DFT results

compound & space group & case & functional & calculated band gap [eV] & measured \\
\hline
GaAl2BP4 & Pmm2 & at 1.5 GPa & TASK & 1.63 & - \\
tetragonal Al$_{2}$WTi$_{3}$ & P4/mmm & - & HISS & 0.00 & - \\
cubic perovskite rubidium calcium hydride & - & - & M06-SX & 4.93 & - \\
MnCoGa & I4mm & - & OFR2 & 0.00 & - \\
trigonal Ga$_{6}$P$_{2}$AsSb$_{3}$ & P3m1 & +3.6% uniaxial strain along [0001], other dimensions held & GAM & 0.00 & - \\
orthorhombic Zn$_{3}$MgSe$_{3}$Te & Amm2 & +3% biaxial strain in the (001) plane, other dimensions held & DD-r²SCANH & 2.46 & - \\
orthorhombic Zn$_{3}$MgO$_{4}$ & Amm2 & - & r²SCAN & 1.76 & Zn3MgO4 (alloy, P63mc): band gap = 3.83 eV (film, optical absorption) \\
rhombohedral Ga$_{2}$Al$_{3}$P$_{2}$Bi$_{3}$ & R3m & on the lattice of Ga2Al3P2Sb3 & HSE06 & 0.27 & - \\
tetragonal Ni$_{2}$BaP$_{2}$ & I4/mmm & - & HSE06 & 0.00 & band gap = 0 eV (a metal, no gap) \\
hexagonal AlAg$_{6}$Zn & P-6m2 & on the lattice of MgAg6Al & HSE06 & 0.00 & - \\
Cs6AgAu3I2 & I4mm & - & HSE06 & 1.32 & - \\
rhombohedral NiPtPdSi$_{3}$ & R3m & - & PBEsol & 0.00 & - \\